Simulation summary

crystal	symmetry	theory	result	experiment
NaV2O5	Pmmn	PBE+U	lattice constant a 3.610 Å; lattice constant b 11.400 Å; lattice constant c 5.099 Å	a = 11.316, b = 3.611, c = 4.797 Å (alpha' high-temperature orthorhombic, 300 K, X-ray diffraction, on the paper's own axes)
3R-CuLaO₂	-	r²SCAN+D3	highest phonon at Γ with LO-TO splitting 708 cm⁻¹	-